First-principles data

- PdTiSi2 in Pmn21: PET-OMat-S (machine-learned potential) bulk modulus 147 GPa
- ordered AlAs0.75P0.25 in Pm-3m: PET-OMat-S (machine-learned potential) bulk modulus 85 GPa
- ZrTiCN in P4/mmm: PBEsol bulk modulus 257 GPa
- Ga6AsP2Sb3 in P31m: PET-OMat-S (machine-learned potential) bulk modulus 54 GPa
- Mn2Fe2Co in Cm: MACE-MPA-0 (machine-learned potential) bulk modulus 120 GPa
- Zn7HgSe7S in Pm: Stillinger-Weber (force field) bulk modulus 69 GPa
- rock-salt NaBr in Fm-3m: PET-MAD-S 1.6 (machine-learned potential) bulk modulus 22 GPa; vs measured: bulk modulus = 19.9 GPa (NaCl structure, 298 K, adiabatic)
- MnCd2S3 in P3m1: SevenNet-l3i5+D3(BJ) (machine-learned potential) (remark: not the ground state) bulk modulus 64 GPa
- LuY2Bi3O9 in P31m: SevenNet-0 (machine-learned potential) bulk modulus 119 GPa
- GaAl2BNP3 in Amm2: PBEsol bulk modulus 116 GPa
- V10B4PbSi in I422: PET-OMAD-S (machine-learned potential) bulk modulus 195 GPa
- InGaP2 in Cm: PBE bulk modulus 67 GPa
- Ga3Al2As2Sb3 in Cm: MACE-MPA-0 (machine-learned potential) bulk modulus 53 GPa
- Zn3Mg3Hg2S4Se4 in P1: PET-OMat-S+D3(BJ) (machine-learned potential) bulk modulus 58 GPa
- Ga2NP in P3m1: PET-OMAD-S (machine-learned potential) bulk modulus 108 GPa
- GaPO4 in C2221: MACE-MPA-0 (machine-learned potential) bulk modulus 16 GPa
- CuIrGe2 in Pnnm: PET-MAD-S 1.6 (machine-learned potential) bulk modulus 149 GPa
- cubic perovskite CaSnO3 in Pm-3m: PBEsol bulk modulus 162 GPa; vs measured: CaSnO3 (Pnma): bulk modulus = 163 GPa (high-pressure diffraction)
- Ba2HfZrO6 in P4/mmm: r²SCAN+D3(BJ)-ATM bulk modulus 170 GPa
- PtAg3 in Pm-3m: EAM (force field) bulk modulus 141 GPa
- ordered Sc0.25Al0.75N in Pm-3m: PBE bulk modulus 228 GPa
- In3Ga2P3As2 in R3m: MACE-MPA-0 (machine-learned potential) bulk modulus 62 GPa
- VTaN2 in P-6m2: PBE bulk modulus 324 GPa
- IrCo5 in Cmmm: MACE-MPA-0 (machine-learned potential) bulk modulus 212 GPa